DFT results

vdW-DF-cx run on Cu3Si (I4/mmm) finished: cell volume per atom = 11.5 Å³ per atom
DFT-HSE06 run on rutile HfO2 (P42/mnm), at 2.5 GPa finished: cell volume per atom = 12.4 Å³ per atom; vs observed: HfO2 (P21/c) at ambient pressure: volume = 11.53 Å³/atom (diffraction)
DFT-HSE06 run on Pd2Si (P4/nmm) finished: cell volume per atom = 14.5 Å³ per atom; vs observed: Pd2Si (P-62m): volume = 13.94 Å³/atom (diffraction)
SCAN+rVV10 run on HgPbF6 (R-3) (remark: doubtful: it relaxed to a cell whose proportions differ from the given one's by over 8%) finished: cell volume per atom = 15.2 Å³ per atom
DFT (LDA) run on K5AuI4 (I4/mmm) finished: cell volume per atom = 38.6 Å³ per atom
PET-OMAD-S (machine-learned potential) run on InGaPSb (P2221) finished: cell volume per atom = 26.8 Å³ per atom
DFT-r2SCAN run on NaSrCO3F (P-6m2) finished: cell volume per atom = 15.4 Å³ per atom
DFT-PBEsol run on Ti6Nb4CoPd (I4/mmm), +1% biaxial strain in the (110) plane finished: cell volume per atom = 15.9 Å³ per atom